TiPt2Se6 (P-3m1) | GFN1-xTB (tight binding) | volume: 18.7 Å³/atom
BaTe2 (I4/mcm), -1% biaxial strain in the (001) plane | DFT (PBEsol) | lattice constant a: 6.996 Å | lattice constant c: 9.026 Å | density: 5.902 g/cm³ | mean distance to the nearest neighbour: 3.042 Å | shortest distance from Te to its first shell of neighbours: 2.806 Å | longest distance from Te to its first shell of neighbours: 2.806 Å; vs lab value: unstrained BaTe2 (I4/mcm): a = 7.181, c = 8.898 Å (single crystal, single-crystal X-ray diffraction)
monoclinic Cd4S2SeTe (Cm), -2% biaxial strain parallel to (001) | DFT (r2SCAN) | longest distance from Se to its first shell of neighbours: 2.686 Å | strain normal to the (001) plane: 2.346 %
Ca3HfTi2O9 (P-3m1) | DFT (r2SCAN) | formation energy: -3.48 eV/atom
monoclinic Ca5CdO6 (Cm) | PBE+D3(BJ) | mean electron effective mass: 0.43 m_e
double perovskite Cs2AgInBr6 (Fm-3m) | WC | computed band gap: 0.00 eV; vs lab value: optical gap = 2.36 eV (powder, diffuse reflectance)
orthorhombic Ge7C (Pmn21) | DFT (PBEsol) | elastic Debye temperature: 369.8 K
rhombohedral CrSiTe3 (R-3) | DFT-LDA | volume: 26.3 Å³/atom
rhombohedral Pb3Ti3WO12 (R3) | DFT (PBEsol) | density: 5.681 g/cm³ | mean distance to the nearest neighbour: 1.895 Å | lattice constant a: 11.54 Å | lattice constant c: 8.673 Å | mean distance from the Ti site to its 4 nearest neighbours: 1.822 Å
L10 FePt (P4/mmm) | SCAN | net magnetic moment: 1.75 μB/atom; vs lab value: net moment = 1.7 μB/atom
M'-type YTaO4, initial structure: P2/c | DFT-LDA | computed smallest direct gap: 4.220 eV; vs lab value: YTaO4 (C2/c): optical gap = 5.0 eV (single crystal, absorption edge from Tauc plots of polarized transmittance)
monoclinic MgZrO3 (Cm), -2.4% biaxial strain parallel to (001) | DFT (r2SCAN) | volume: 11.7 Å³/atom
brannerite-type ZnV2O6 | PET-OMAD-S (machine-learned potential) | volume: 10.9 Å³/atom; vs lab value: ZnV2O6 (C2): volume = 11.07 Å³/atom (diffraction)
In2SeS (P3m1) | hybrid DFT (HSE06) | computed smallest direct gap: 1.331 eV
Zn2SSe (Ima2) | DFT (PBE) | energy relative to the P-4m2 order: 1.242 meV/atom
tetragonal Pb2HfRuO6 (P4/mmm) | SevenNet-l3i5 (machine-learned potential) (remark: without LO-TO splitting) | highest zone-center phonon frequency: 755 cm-1
trigonal PbHgS2 (P3m1) | PBE+U | mean electron effective mass: 0.18 m_e
monoclinic ZrPdSi2 (P21/m), pressurized to 6 GPa | DFT (PBEsol) | volume: 15.5 Å³/atom
Sb2Te2S, 2D sheet | DFT (PBEsol) | ionization energy: 5.08 eV
B2 ScAg (Pm-3m) | DFT (r2SCAN) | volume: 19.9 Å³/atom; vs lab value: volume = 19.86 Å³/atom (diffraction)
LaYAlScO6 (R3) | DFT (PBEsol) (remark: doubtful) | hole mass (harmonic mean over directions): 1.905 m_e
orthorhombic MgCoO2 (Pmmm), +2% biaxial strain parallel to (100) | DFT-LDA | largest spin moment on one atom: 2.235 μB | energy relative to the unstrained cell: 7.861 meV/atom | mean in-plane stress, positive in tension: 7.605 GPa
tetragonal Pb3SnTi2O9 (P4/mmm) | DFT (PBEsol) | computed band gap: 1.72 eV
trigonal NiZnSn2 (P-3m1), -3% biaxial strain in (0001), no Poisson relaxation | DFT (PBE) | density of states at the Fermi level: 0.393 states/eV per atom | mean Fermi velocity: 8.822 10⁵ m/s | mean in-plane stress, positive in tension: -6.312 GPa